Calculated properties

With PBE, we obtain for 6H-zinc(II) sulfide (remark: without LO-TO splitting) a highest phonon wavenumber at q = 0 (without LO–TO splitting) of 327 cm-1. Experimentally, ZnS (F-43m) has a highest zone-centre phonon of 277 cm⁻¹ (Raman scattering at room temperature).
Calculations on B2 CoAl (space group Pm-3m) with r2SCAN (remark: without LO-TO splitting) yield a highest phonon wavenumber at q = 0 (without LO–TO splitting) of 351 cm-1.
Calculations on w-boron nitride (-2% equibiaxial strain in (10-10)) with PET-OMAD-S (machine-learned potential) (remark: without LO-TO splitting) yield a highest phonon wavenumber at q = 0 (without LO–TO splitting) of 1154 cm-1. In experiments on unstrained BN (hexagonal layered (h-BN), P63/mmc), the highest zone-centre phonon is 1365 cm⁻¹ (powder, Raman spectroscopy).
With Tersoff (force field), we obtain for SiGe (space group Imm2) (remark: without LO-TO splitting) a highest phonon wavenumber at q = 0 (without LO–TO splitting) of 508 cm-1. In the lab, Si0.5Ge0.5 (diamond-type random alloy, Fd-3m) shows a highest zone-centre phonon of 490 cm⁻¹ (film, 300 K, Raman scattering).
With vdW-DF-C09, we obtain for germanium diselenide (space group P-3m1) (remark: without LO-TO splitting) a highest phonon wavenumber at q = 0 (without LO–TO splitting) of 276 cm-1.
With PBEsol, we obtain for GeSiO4 (space group P-42_1m) (+1.5% [001] uniaxial strain) (remark: without LO-TO splitting) a highest phonon wavenumber at q = 0 (without LO–TO splitting) of 869 cm-1.
Calculations on a two-dimensional structure of tin(IV) selenide with PBE (remark: without LO-TO splitting) yield a highest phonon wavenumber at q = 0 (without LO–TO splitting) of 253 cm-1.
With r2SCAN, we obtain for CaCl2-type CaBr2 (space group Pnnm) (+2.4% biaxial strain in the (100) plane) (remark: without LO-TO splitting) a highest phonon wavenumber at q = 0 (without LO–TO splitting) of 202 cm-1.
With PBE+D3(BJ), we obtain for 2H-PbI2 (space group P-3m1) (-3.6% biaxial strain in the (0001) plane) (remark: without LO-TO splitting) a highest phonon wavenumber at q = 0 (without LO–TO splitting) of 121 cm-1. When PbI2 (layered hexagonal, P-3m1) is measured, the highest zone-centre phonon is 94.1 cm⁻¹ (film, 300 K, Raman).
Calculations on SnSi3 (space group Pmn2_1) with GFN1-xTB (tight binding) (remark: without LO-TO splitting) yield a highest phonon wavenumber at q = 0 (without LO–TO splitting) of 478 cm-1.
Calculations on Ni2FeCo (space group P4mm) with MEAM (force field) (remark: without LO-TO splitting) yield a highest phonon wavenumber at q = 0 (without LO–TO splitting) of 304 cm-1.
With PBEsol, we obtain for WTiLi2O6 (space group P4/m) (remark: without LO-TO splitting) a highest phonon wavenumber at q = 0 (without LO–TO splitting) of 880 cm-1.
Calculations on CuMgO2 (space group P-6m2) with AM05 (remark: without LO-TO splitting) yield a highest phonon wavenumber at q = 0 (without LO–TO splitting) of 526 cm-1.
With PBE, we obtain for LaYS3 (space group P3m1) (+1% uniaxial strain along [11-20]) (remark: without LO-TO splitting) a highest phonon wavenumber at q = 0 (without LO–TO splitting) of 281 cm-1.
Calculations on cadmoselite (cadmium selenide) (shear strain of +2.25% between the [11-20] and [1-100] directions) with PBEsol (remark: without LO-TO splitting) yield a highest phonon wavenumber at q = 0 (without LO–TO splitting) of 190 cm-1.
Calculations on chalcopyrite silver gallium diselenide (space group I-42d) with LDA (remark: without LO-TO splitting) yield a highest phonon wavenumber at q = 0 (without LO–TO splitting) of 248 cm-1. Measurements on it find a highest zone-centre phonon of 254.8 cm⁻¹ (Raman scattering).
Calculations on SnGeTe2 (space group P4/mmm) (-1% equibiaxial strain in (100)) with PBEsol (remark: without LO-TO splitting) yield a highest phonon wavenumber at q = 0 (without LO–TO splitting) of 115 cm-1.
Calculations on GaCuSeTe (space group I2_12_12_1) (+3% equibiaxial strain in (001), other strain components zero) with LDA (remark: without LO-TO splitting) yield a highest phonon wavenumber at q = 0 (without LO–TO splitting) of 208 cm-1.
Calculations on RuAg (space group P4/mmm) with PBEsol (remark: without LO-TO splitting) yield a highest phonon wavenumber at q = 0 (without LO–TO splitting) of 215 cm-1.
Calculations on Sn2GeSi (space group P-4m2) (at 4.5 gigapascals) with GFN1-xTB (tight binding) (remark: without LO-TO splitting) yield a highest phonon wavenumber at q = 0 (without LO–TO splitting) of 375 cm-1.
Calculations on CdHgTe2 (space group P6_3mc) (lattice fixed to that of HgZnTe2) with PBE (remark: without LO-TO splitting) yield a highest phonon wavenumber at q = 0 (without LO–TO splitting) of 168 cm-1.
With PBE, we obtain for Zn3MgO4 (space group P3m1) (-3% [0001] uniaxial strain) (remark: without LO-TO splitting) a highest phonon wavenumber at q = 0 (without LO–TO splitting) of 569 cm-1.
Calculations on TiK2As2 (space group Ibam) with r2SCAN (remark: without LO-TO splitting) yield a highest phonon wavenumber at q = 0 (without LO–TO splitting) of 377 cm-1.
With PBEsol, we obtain for CsO3Br (space group R3m) (remark: without LO-TO splitting) a highest phonon wavenumber at q = 0 (without LO–TO splitting) of 778 cm-1.
Calculations on tetragonal barium titanium oxide (+3% equibiaxial strain in (110)) with PBE (remark: without LO-TO splitting) yield a highest phonon wavenumber at q = 0 (without LO–TO splitting) of 616 cm-1. Measurements on unstrained BaTiO3 (P4mm) find a highest zone-centre phonon of 515 cm⁻¹ (single crystal, Raman).
Calculations on InAg5SbO6 (space group P312) with MACE-MPA-0 (machine-learned potential) (remark: without LO-TO splitting) yield a highest phonon wavenumber at q = 0 (without LO–TO splitting) of 522 cm-1.
With PBE, we obtain for AlGa2Sc3N6 (space group Cm) (+0.8% equibiaxial strain in (100)) (remark: without LO-TO splitting) a highest phonon wavenumber at q = 0 (without LO–TO splitting) of 712 cm-1.
With PBEsol, we obtain for Al2Ni (space group Immm) (-2.4% equibiaxial strain in (001), other strain components zero) (remark: without LO-TO splitting) a highest phonon wavenumber at q = 0 (without LO–TO splitting) of 481 cm-1.
With r2SCAN, we obtain for B2AsSb (space group P-4m2) (-2% biaxial strain in the (001) plane) (remark: without LO-TO splitting) a highest phonon wavenumber at q = 0 (without LO–TO splitting) of 704 cm-1.
Calculations on HgCdI4 (space group P-4m2) (-2.25% equibiaxial strain in (001), other strain components zero) with PBE+D3(BJ) (remark: without LO-TO splitting) yield a highest phonon wavenumber at q = 0 (without LO–TO splitting) of 168 cm-1.
With Stillinger-Weber (force field), we obtain for Hg2Cd3S3Se2 (space group R3m) (remark: without LO-TO splitting) a highest phonon wavenumber at q = 0 (without LO–TO splitting) of 368 cm-1.
Calculations on AuCNS (space group P6_3mc) with PBE (remark: without LO-TO splitting) yield a highest phonon wavenumber at q = 0 (without LO–TO splitting) of 2150 cm-1.